{"formula": "YPt2In", "sg": "Fm-3m, No. 225", "xc": "mBEEF", "computed energy gap [eV]": 0.00}
{"formula": "Sc6Pd3Li2Ag", "sg": "Immm, No. 71", "xc": "SevenNet-0 (machine-learned potential)", "transverse acoustic velocity vT in polycrystalline form [km/s]": 1.288, "θD from the mean sound velocity [K]": 163.7}
{"formula": "SnHfSSe3", "sg": "P3m1, No. 156", "xc": "optB88-vdW", "CBM effective mass [mₑ]": 0.42}
{"formula": "Ba3Ca", "sg": "Fm-3m, No. 225", "xc": "GGA-PBEsol", "ρλ figure of merit for basal-plane transport [10⁻¹⁶ Ω m²]": 24.29, "bulk resistivity × MFP, c direction [10⁻¹⁶ Ω m²]": 24.33}
{"formula": "Ba2Ag2SeTeF2", "sg": "P4mm", "case": "+3% biaxial strain in the (100) plane", "xc": "HSE", "softest optical mode frequency at q = 0 (negative if unstable) [1/cm]": 36.81}
{"formula": "In4AuSb4As", "sg": "Imm2", "xc": "DFT-LDA", "remark": "doubtful: it includes the strain energy of another functional's geometry", "formation enthalpy [eV atom⁻¹]": 0.01}
{"formula": "GaP", "sg": "P42/mnm, No. 136", "xc": "PET-OMAD-S (machine-learned potential)", "average volume per atom [A^3/atom]": 21.2, "lab value": "GaP (F-43m): volume = 20.24 Å³/atom (diffraction)"}
{"formula": "Mo3IrRhAl3", "sg": "P3m1, No. 156", "xc": "r²SCAN", "electrical resistivity at 300 K [μΩ·cm]": 56.5}
{"formula": "InAl5N4Sb2", "sg": "R3, No. 146", "xc": "HSE", "remark": "doubtful: it includes the strain energy of another functional's geometry", "formation enthalpy [eV atom⁻¹]": -0.51}
{"formula": "In3AlO6", "sg": "P-6m2, No. 187", "case": "under uniaxial strain of -0.8% in the [11-20] direction", "xc": "G0W0+BSE", "BSE refractive index at 589 nm": 1.984}
{"formula": "Zn5S4Se", "sg": "Cm, No. 8", "xc": "r²SCAN", "CBM effective mass [mₑ]": 0.18}
{"formula": "Ti2Pt2Ni2InAl", "sg": "P-4m2, No. 115", "case": "under uniaxial strain of -1% in the [001] direction", "xc": "r²SCAN", "N(E) within ~0.2 eV of EF [states/eV per atom]": 0.738}